Simulation summary

Within optB88-vdW, CaTiCu₂Ge (I4̄m2, No. 119) is found to have a computed band-gap energy of 0.00 eV.
Ta₂Mo₂CN (Imm2, No. 44) was studied in r2SCAN, where its lattice constant a equals 4.337 angstrom, its lattice parameter b equals 4.362 angstrom, its length of lattice vector c equals 8.079 angstrom, its crystallographic density Dx equals 12.60 g cm⁻³ and its avg. NN distance rNN equals 2.111 angstrom.
cubic BaFeO₃ (Pm3̄m, No. 221) (+1.2% biaxial strain in the (111) plane) was studied in HISS, where its lowest zone-center optical phonon frequency (negative if imaginary) equals 143.4 cm⁻¹.
Al₄NP₃ (Amm2, No. 38) was studied in GFN1-xTB (tight binding), where its volume equals 19.4 A^3/atom.
TaAu (Cmme) was studied in SCAN+rVV10, where its density of states within about 0.2 eV of the Fermi energy equals 0.656 states/eV per atom and its average electron speed at the Fermi level equals 5.086 10⁵ m/s.
Within CAM-B3LYP, cadmium(II) sulfide (CdS) (I4/m, No. 87) is found to have a lowest zone-center optical phonon frequency (negative if imaginary) of 39.71 cm⁻¹.
SnZrI4Cl2 (P-1) was studied in r2SCAN, where its vL (polycrystal) equals 2.384 km/s, its shear sound speed (polycrystalline) equals 1.374 km/s and its elastic Debye temperature θD equals 135.4 K.
PoSe2 (C2/m) was studied in HSE06+D3(BJ), where its max. Γ phonon freq. (computed cell) equals 219.6 cm⁻¹.
Within PBEsol, Ga3NAs2 (Pmm2) is found to have a lowest zone-center optical phonon frequency (negative if imaginary) of 59.28 cm⁻¹.
Ni₆GaAs (P4/mmm, No. 123) was studied in PBEsol, where its density of states within about 0.2 eV of the Fermi energy equals 0.680 states/eV per atom, its G_Hill equals 90.02 GPa, its VRH-averaged elastic modulus E equals 236.7 GPa, its C11 equals 298.1 GPa, its C12 equals 172.7 GPa and its C13 equals 168.5 GPa.
Within LDA, Na₂Li₂SrP₂ (R3̄m, No. 166) is found to have a computed band-gap energy of 1.01 eV.
AgGaSn2 (P4/mmm) was studied in SCAN+rVV10 (remark: doubtful), where its average electron speed at the Fermi level equals 9.362 10⁵ m/s.
Within BEEF-vdW, berndtite (stannic sulfide) (P3̄m1, No. 164) (-1.6% biaxial strain in the (10-10) plane) is found to have a volume of 24.8 A^3/atom.
MgLuAlO₄ (Imma, No. 74) (-1% uniaxial strain along [010]) was studied in r2SCAN (remark: without LO-TO splitting), where its highest phonon wavenumber at q = 0 (without LO–TO splitting) equals 676 cm⁻¹.
Within MS-PBEl, Cs₄Na₂Li₂TeSe₃ (Fmm2, No. 42) (at 4.5 GPa) is found to have a volume of 29.2 A^3/atom.
TaW₂ (Cmcm, No. 63) was studied in r2SCAN, where its density of states within about 0.2 eV of the Fermi energy equals 0.410 states/eV per atom.
lanthanum aluminum germanide (LaAlGe) (P6/mmm, No. 191) (on the lattice of LaGaGe) was studied in mBEEF, where its density of states within about 0.2 eV of the Fermi energy equals 0.296 states/eV per atom.
anatase TiO2 (I41/amd) (-0.75% uniaxial strain along [100]) was studied in PBEsol, where its energy difference ΔE with respect to the unstrained lattice equals 0.462 meV per atom and its uniaxial stress (+ tensile, − compressive) equals -1.756 GPa.
BN (F-43m) was studied in LAK, where its volume equals 6.0 A^3/atom. As measured, it has a volume of 5.91 Å³/atom (diffraction).
Within mBJ, B₅N₃PAs (Imm2, No. 44) is found to have a computed band-gap energy of 1.23 eV.
Cd₂Zn₃S₄Se (R3m, No. 160) was studied in PBEsol, where its direction-averaged hole mass mh (harmonic mean) equals 0.339 m_0, its G_Hill equals 24.12 GPa, its VRH-averaged elastic modulus E equals 64.60 GPa, its C11 equals 98.78 GPa and its C12 equals 51.46 GPa.
Ag₂BiAsO₆ (C2, No. 5) was studied in r2SCAN, where its heat of formation equals -0.80 eV/atom.
SbI₃Br₂Cl₆ (P1̄, No. 2) (at 3 GPa) was studied in HSE06+D3(BJ), where its computed Eg (direct) equals 2.041 eV.
MoNi₄ (I4/m, No. 87) was studied in HSE06, where its heat of formation equals 0.10 eV/atom.